Simulation summary

TiGeO4 (space group P2/c)
functional: r2SCAN meta-GGA
net magnetization: 0.0 Bohr magnetons per atom

Cs₂Cu₂SnS₄ (space group Ibam)
functional: r²SCAN+rVV10
theoretical band gap: 1.5 eV

omega-Ti
functional: DFT (PBEsol)
bulk modulus B0: 120 GPa
observed: bulk modulus = 107 GPa (equation of state from high pressure-temperature diffraction)

Y₂Hf₃N₆ (space group C2/m)
functional: r2SCAN meta-GGA
formation energy: -1.9 eV atom⁻¹

RuIr3 (space group P63/mmc)
functional: r2SCAN meta-GGA
bulk modulus B0: 369 GPa
observed: Ir0.75Ru0.25 (alloy, Fm-3m): bulk modulus = 332 GPa (X-ray diffraction in a diamond anvil cell)

AuGaTe₂ (space group I4̄2d)
functional: HSE06 with spin-orbit coupling
theoretical band gap: 0.0 eV

Ir₅Si₄ (space group P2₁/m)
functional: r2SCAN meta-GGA
crystal density: 14.13 g/cc
energy relative to the most stable decomposition products: 111 meV/atom
E_coh: 6.62 eV atom⁻¹
electronic DOS g(EF): 0.38 per eV per atom

BiRh₂Te₃ (space group P2₁)
functional: r2SCAN meta-GGA
bulk modulus B0: 101 GPa

Ag₂HgSnTe₂S₂ (space group C2)
functional: r²SCAN+rVV10
bulk modulus B0: 43 GPa

TiTaO4 (space group P2/m)
functional: r²SCAN+rVV10
formation energy: -2.9 eV atom⁻¹

Bi₂Mn₄O₁₇ (space group P1̄)
functional: HSE06 hybrid DFT
theoretical band gap: 2.2 eV

K₂ZnTe₂ (space group Ibam), Cu at the Zn position
functional: the study of a defect in DD-RSH-CAM (with r²SCAN's lattice and size correction)
acceptor charge transition level (CTL) of the defect above EV in DD-RSH-CAM: 1.60 eV
deepest defect level from the nearest band edge (DD-RSH-CAM): 1.60 eV

Bi3SbS6 (space group Pm)
functional: r²SCAN+rVV10
crystal density: 6.04 g/cc
energy relative to the most stable decomposition products: 29 meV/atom
E_coh: 3.28 eV atom⁻¹

Na6O2IBr (space group Fm-3m)
functional: r²SCAN+rVV10
atomic volume: 19 Å³ per atom

MoMn₂FeSn₈ (space group P422)
functional: r2SCAN meta-GGA
net magnetization: 0.8 Bohr magnetons per atom

Ba₂La₅As₃S₄ (space group R3̄m)
functional: r2SCAN meta-GGA
formation energy: -2.2 eV atom⁻¹

Al₂GeSe₄ (space group R3̄m)
functional: r2SCAN meta-GGA
r2SCAN high-frequency relative permittivity: 7.69

Rh₂Th₂O₇ (space group Fd3̄m)
functional: r2SCAN meta-GGA
formation energy: -2.5 eV atom⁻¹

PdSnF₈ (space group P1̄)
functional: r²SCAN+rVV10
formation energy: -2.0 eV atom⁻¹

CoMnO₄ (space group C2/c)
functional: r²SCAN+U
crystal density: 4.66 g/cc
energy relative to the most stable decomposition products: 152 meV/atom

Li5Hf13N16 (space group P2/m)
functional: r2SCAN meta-GGA
shear elastic modulus: 165 GPa
E: 392 GPa

K₃NaCu₄Se₄ (space group P4mm)
functional: optB86b-vdW
crystal density: 4.50 g/cc
energy relative to the most stable decomposition products: 93 meV/atom

Zn₈In₃Ga₅O₂₀ (space group P6₃/mmc)
functional: r2SCAN meta-GGA
shear elastic modulus: 58 GPa
E: 156 GPa

LiCdAlP2 (space group I212121)
functional: r2SCAN meta-GGA
formation energy: -0.6 eV atom⁻¹